Calculated properties

V2MgO5 (Cmcm) | HSE06 hybrid DFT | magnetic moment per atom 0.00 μB/atom
SrCaMgP2 (Cmc21), Na on Ca's site | a hydrogen-like model (on r2SCAN+rVV10's band mass) (remark: a hydrogen-like estimate) | EA − EV 0.03 eV | deepest defect transition level, from the nearer of the VBM and CBM 0.03 eV
MgSb4Te7 (P-3m1) | HSE06+D3 | ΔHf -0.27 eV per atom
BiSm2O2 (I4/mmm) | r2SCAN+rVV10 | mean atomic volume 21.2 Å³ per atom
La3Bi2S (P-3m1) | r2SCAN meta-GGA | mean atomic volume 32.9 Å³ per atom
Ag4Sr3Ge4 (Immm) | r2SCAN meta-GGA | G-modulus 28 GPa | Young's modulus E 72 GPa
Co2CeAs2 (I4/mmm) | r2SCAN meta-GGA (remark: the magnetic order is undecided) | max. atomic moment 1.19 μ_B | spontaneous magnetization 0.20 T | unsigned degree of spin polarisation at EF 33 % [expt.: saturation moment per atom = 0.2 μB (single crystal, 2 K, magnetization against field)]
K2TeS3 (Pnma), (011) surface | r2SCAN+rVV10 (remark: about 1.2 eV less on a face of like energy) | E_vac − E_CBM (semilocal DFT) 3.03 eV | ionisation energy I at the semilocal level 5.47 eV